Calculated properties

Calculations on trigonal Sn₃Ge₂Si [P3m1] with GGA-PBE yield a heat of formation of 0.07 eV atom⁻¹.
Calculations on hexagonal ScFeGe [P6̄2m] with PET-OMat-S (machine-learned potential) yield an atomic volume of 16.0 Å³/atom.
With optB86b-vdW, we obtain for rhombohedral InAlO₃ [R32] (remark: doubtful) a reciprocal of the direction-averaged inverse hole effective mass of 1.850 m₀.
With GGA-PBE, we obtain for MnO [P42/mmc] (on the lattice of CuO) an electronic density of states near the Fermi level (within about 0.2 eV) of 0.555 states/eV per atom, an avg. Fermi velocity v_F of 2.809 10⁵ m/s, a near-E_F spin polarization of 4.61 % and a highest spin moment of any atom of 2.889 μ_B. In experiments on unstrained MnO (Fm-3m), the ordered moment is 4.79 μB (for Mn).
Calculations on SrS2 [I4/mcm] with HSE06@PBE yield a computed VBM–CBM gap of 2.31 eV. Measurements on SrS2 (C2/c) find a band gap of 2.47 eV (nanostructure, diffuse reflectance).
Calculations on arsenopyrite (iron arsenic sulfide) with GW (G0W0@PBE) yield a computed minimum direct band gap of 1.093 eV. In the lab, it shows a band gap of 0.78 eV.
With GGA-PBE, we obtain for cubic Mn₈Pd₄B [Fd3̄m] a unit-cell edge length a of 11.78 angstrom.
Calculations on tetragonal La₂CuAl [P4/mmm] (uniaxially strained by -0.5% along [001]) with GGA-PBE yield an electronic density of states near the Fermi level (within about 0.2 eV) of 0.872 states/eV per atom, an avg. Fermi velocity v_F of 3.193 10⁵ m/s, a strain energy of 0.121 meV/atom and an applied uniaxial stress (σ > 0 for tension) of -0.234 GPa.
With PBE+D3(BJ), we obtain for PbFCl-type lanthanum oxyiodide [P4/nmm] (remark: doubtful) a reciprocal of the direction-averaged inverse hole effective mass of 0.769 m₀.
Calculations on rhombohedral Na₂TaNbO₆ [R3] (+2% biaxial (0001) strain at constant perpendicular cell length) with r²SCAN yield a strain energy of 8.456 meV/atom and a mean biaxial stress (tension positive) of 5.627 GPa.
With GGA-PBEsol, we obtain for trigonal Sc₃InGa₂N₆ [P3m1] (under biaxial strain of -1.2% in the (0001) plane) a strain energy of 4.834 meV/atom and a mean biaxial stress (tension positive) of -6.117 GPa.
With GGA-PBEsol, we obtain for tetragonal GeBiInTe₄ [I4̄m2] a lowest optical-branch frequency at the BZ center (negative for an imaginary mode) of -67.11 cm-1.